DFT results

Q: What does GGA-PBE give for CuCr2Se4 [No. 227]?
A: The net magnetic moment μ is 0.7 μB/atom.
Experiment gives it a net moment of 0.719 μB/atom (give or take 0.13, at 4.2 K, by magnetisation measurement).

Task: estimate the PET-OMAD-S (machine-learned potential) result for lithium lead triiodide (LiPbI3) [No. 221] (remark: without LO-TO splitting).
Answer: ω_max(Γ) 84 1/cm

Task: estimate the PBE+D3(BJ) result for Ti2Cl3I3 [Amm2] (-0.5% uniaxial strain along [100]).
Answer: largest atomic spin magnetic moment 0.138 μ_B, ΔE vs. the undeformed cell 0.193 meV atom⁻¹ and σ (uniaxial, tension positive) -0.294 GPa

Task: estimate the GGA-PBEsol result for PbSi3 [No. 115] (on the lattice of SnSi3).
Answer: wavenumber of the lowest-lying optical phonon at the Brillouin zone centre (negative if imaginary) 60.86 1/cm

Q: What does r²SCAN give for LuCuNBr [No. 156]?
A: The theoretical smallest direct gap is 2.290 eV.

Q: What does revPBE give for CdNi3O4 [No. 221]?
A: The average volume per atom is 11 Å^3/atom.

Q: What does PET-OMat-S+D3(BJ) (machine-learned potential) give for Al6Se5S [No. 8]?
A: The bulk elastic modulus is 28 GPa.

Q: What does HSE06@PBE give for K2GeBr6 [No. 128]?
A: The theoretical smallest direct gap is 1.905 eV.

Task: estimate the GLLB-SC result for defect chalcopyrite zinc selenogallate (+1% biaxial strain in the (001) plane).
Answer: conduction-band effective mass 0.16 m0

Q: What does r²SCAN give for InC [No. 225]?
A: The crystal density is 7.637 g/cm3, the mean NN distance is 2.398 Å, the unit cell dimension a is 4.796 Å and the mean In-site bond distance (CN = 6) is 2.398 Å.

Q: What does GGA-PBE give for cubic lead(II) zirconate?
A: The conduction-band effective mass is 0.28 m0.

Task: estimate the GGA-PBE result for Hf2Ta3V2C7 [No. 160] (remark: doubtful: it includes the strain energy of another functional's geometry).
Answer: ΔHf -0.7 eV atom⁻¹

Q: What does SevenNet-l3i5 (machine-learned potential) give for a two-dimensional (2D) nanosheet of dibismuth tritelluride (Bi2Te3) (+2% biaxial strain in its plane) (remark: without LO-TO splitting)?
A: The ω_max(Γ) is 135 1/cm.

Q: What does GGA-PBEsol give for BaCaSb4O12 [P-31m] (+0.8% biaxial strain in the (0001) plane)?
A: The ΔE vs. the undeformed cell is 1.504 meV atom⁻¹ and the half-trace of the in-plane stress tensor (compression negative) is 2.188 GPa.

Q: What does r²SCAN+D3(BJ) give for ordered InSe0.5S0.5 [No. 187] (-2% biaxial strain in the (0001) plane)?
A: The average volume per atom is 27 Å^3/atom.

Q: What does SevenNet-0 (machine-learned potential) give for cubic K3Bi [Fm-3m]?
A: The average volume per atom is 42 Å^3/atom.
Experiment gives K3Bi (P63/mmc) a volume of 45.17 Å³/atom (diffraction).

Q: What does GGA-PBEsol give for La3TiAl2O9 [No. 65]?
A: The average volume per atom is 11 Å^3/atom.

Q: What does PET-OMat-S (machine-learned potential) give for MnVO4 [No. 65] (+1% biaxial strain in the (001) plane)?
A: The ΔE vs. the undeformed cell is 1.888 meV atom⁻¹ and the half-trace of the in-plane stress tensor (compression negative) is 2.983 GPa.

Task: estimate the PW91 result for ordered W0.5Mo0.5 [No. 65] (+1% biaxial strain in the (010) plane).
Answer: DOS near EF (about ±0.2 eV) 0.554 states/eV per atom and mean Fermi velocity ⟨vF⟩ 7.575 10⁵ m/s

Q: What does GGA-PBEsol give for Ti3Co3Ge2Si [P-6] (at 8 GPa)?
A: The unit cell dimension a is 5.950 Å, the cell parameter along the c axis is 3.681 Å, the crystal density is 7.264 g/cm3, the mean NN distance is 2.367 Å, the shortest Ge–X distance (X in the first shell) is 2.329 Å and the d_max from Ge to its first coordination shell is 2.594 Å.

Q: What does r²SCAN give for LiInO2 [P63/mmc]?
A: The ΔHf is -1.8 eV atom⁻¹.

Q: What does rSCAN give for Sr2Bi [No. 139]?
A: The average volume per atom is 40 Å^3/atom.
Measurements on it find a volume of 36.98 Å³/atom (diffraction).

Q: What does GGA-PBE give for ScPb2BiO6 [No. 38] (on the lattice of ScPb2TaO6)?
A: The theoretical band gap is 0.0 eV.

Task: estimate the MS2 result for ordered GaTe0.5S0.5 [No. 166].
Answer: DOS near EF (about ±0.2 eV) 0.419 states/eV per atom and mean Fermi velocity ⟨vF⟩ 8.592 10⁵ m/s

Q: What does LDA give for ordered In0.2Al0.8As0.8Sb0.2 [No. 44]?
A: The average volume per atom is 25 Å^3/atom.

Task: estimate the r²SCAN result for Ga3ScO6 [No. 148] (R-3 order with 50% unlike pairs).
Answer: energy difference ΔE with respect to the R3 ordered configuration 4.585 meV atom⁻¹

Task: estimate the GGA-PBE result for ordered Al0.5Ga0.5F3 [No. 148].
Answer: static k value 6

Q: What does r²SCAN give for Hf2WGeO8 [No. 3]?
A: The crystal density is 7.449 g/cm3, the mean NN distance is 1.951 Å, the unit cell dimension a is 5.660 Å, the lattice parameter b is 5.640 Å, the cell parameter along the c axis is 5.689 Å and the β (conventional cell) is 114.5 deg.

Q: What does Stillinger-Weber (force field) give for ZnHgSTe [R3m]?
A: The wavenumber of the lowest-lying optical phonon at the Brillouin zone centre (negative if imaginary) is 60.00 1/cm.

Task: estimate the LDA result for SnHgSeTe [R3m].
Answer: bulk elastic modulus 61 GPa

Q: What does r²SCAN give for ordered CdSe0.25Te0.75 [No. 8] (+2.4% biaxial strain in the (100) plane, other dimensions held)?
A: The directionally averaged hole effective mass (harmonic mean) is 0.215 m0, the ΔE vs. the undeformed cell is 10.16 meV atom⁻¹ and the half-trace of the in-plane stress tensor (compression negative) is 2.108 GPa.

Q: What does PBE+D4 give for C15 CaAl2 [Fd-3m]?
A: The wavenumber of the lowest-lying optical phonon at the Brillouin zone centre (negative if imaginary) is 180.7 1/cm.